Calculations on monoclinic MnIn₂₃As₈Se₂₃Br (space group Cm) with DFT-HSE06 yield a computed band gap of 0.9 eV.
With DFT-r2SCAN, we obtain for α-Ti (space group P63/mmc) a magnetic moment per atom of 0.0 μB/atom.
Calculations on LiNbSeS (space group P63mc) with r2SCAN+rVV10 yield a bulk modulus K of 79 GPa.
Calculations on Ba3SrTi4O12 (space group I4mm) with r2SCAN+rVV10 yield a cell volume per atom of 13 Å³/atom.
With DFT-r2SCAN, we obtain for orthorhombic Bi₃PdGe₂O₁₁ (space group Pnnn) a formation energy of -1.3 eV atom⁻¹.
With DFT-r2SCAN, we obtain for Sr2Pd2Au15 (space group R-3m) a magnetic moment per atom of 0.0 μB/atom.
Calculations on triclinic Sn₃NbOF₁₁ (space group P1) with DFT-r2SCAN yield an elastic shear modulus of 10 GPa and an E-modulus of 26 GPa.
With r2SCAN+rVV10, we obtain for a neutral Ga-site vacancy (VGa) in monoclinic GaAlS₂ (space group C2/c) (Ga-rich) a defect formation enthalpy ΔH_f of 0.6 eV.
Calculations on tetragonal ZnSiN₂ (space group P4̄2c) with DFT-HSE06 yield a computed lowest direct bandgap of 4.41 eV, a density ρ of 4.94 g/cm³ and an E_compound − E_competing phases of 69 meV/atom.
Calculations on Cs3Bi (space group Pm-3m) with DFT-HSE06 yield a magnetic moment per atom of 0.0 μB/atom.
With DFT-r2SCAN, we obtain for orthorhombic Mg₂SnO₄ (space group Pbam) a hydrogenic donor binding energy of 59.4 meV, a donor Bohr radius of 12.1 Å and an ε_static (point-charge screening) of 10.0.
With r2SCAN+rVV10, we obtain for tetragonal Cs₂RbIn₂AlSe₆ (space group I4/mcm) a ⟨γ⟩_Wulff of 0.34 J/m2, a percentage of total facet area from the dominant form in the equilibrium morphology of 38 %, a Wulff shape flatness of 1, a particle elongation (Gibbs–Wulff construction) of 1.78, a sphericity of the equilibrium crystal shape of 0.91 and a 5 nm particle formation energy of -1.098 eV atom⁻¹.
With DFT-r2SCAN, we obtain for the (0001) facet of hexagonal BiHf₃N₂ (space group P6₃/mmc) a work function of 4.5 eV.
Calculations on the (112̄) facet of double perovskite Sr₂CaMoO₆ with DFT-r2SCAN yield an E_surf of 1.0 J/m2.
Calculations on the (30-32) surface of Cu6Ga2Al (space group P-62m) with DFT-PBEsol yield an E_surf of 1.3 J/m2.
Calculations on the (112) facet of scheelite-type AgTcO₄ with the study of adsorption in HSE06+D4 (starting from r2SCAN's structures) yield an OH adsorption energy (HSE06+D4) of 2.16 eV.
Calculations on orthorhombic V₃Ni₁₀Cu₅Pb₂ (space group Pmm2) with DFT-r2SCAN (remark: the magnetic order is undecided) yield a largest atomic magnetic moment of 0.50 Bohr magnetons, a magnetisation μ_0M of 0.00 T, a Fermi-level spin polarization magnitude of 0.00 % and an energy change from FM to the most stable non-FM ordering of -4 meV per magnetic atom.
With DFT-r2SCAN, we obtain for rhombohedral Ag₈ZnGa₇O₁₆ (space group R3̄m) a cell volume per atom of 12 Å³/atom.
With r2SCAN+rVV10, we obtain for trigonal Zr₄C₃Bi₂ (space group P3̄m1) a formation energy of -0.9 eV atom⁻¹.
Calculations on the (101) facet of monoclinic Rb₂Cr₄O₁₃ (space group P2₁/c) with DFT-r2SCAN yield an energy of adsorption of H₂O at a metal or metalloid ion site of -0.59 eV, an energy of adsorption of CO at a metal or metalloid ion site of -0.18 eV and an adsorption energy difference (CO minus H₂O) at a metal or metalloid cation site of 0.41 eV.
Calculations on rhombohedral V₂W₃O₁₄ (space group R3̄m) with r2SCAN+rVV10 yield a bulk modulus K of 61 GPa.
Calculations on tetragonal CsRu₄Ge₃ (space group P4/mmm) with r2SCAN+rVV10 (remark: the magnetic order is undecided) yield a largest atomic magnetic moment of 0.62 Bohr magnetons, a magnetisation μ_0M of 0.17 T, a Fermi-level spin polarization magnitude of 14 % and an energy change from FM to the most stable non-FM ordering of 0.2 meV per magnetic atom.
With DFT-HSE06, we obtain for triclinic La₃YO₃(O₂)₃ (space group P1̄) a computed lowest direct bandgap of 5.21 eV, a computed electronic band gap E_g with SOC included of 5.09 eV, a density ρ of 5.92 g/cm³ and an E_compound − E_competing phases of 95 meV/atom.
Calculations on monoclinic RhGe (space group P2₁/c) with DFT-r2SCAN yield a cell volume per atom of 15 Å³/atom. In experiments on RhGe (Pnma), the volume is 15.01 Å³/atom (diffraction).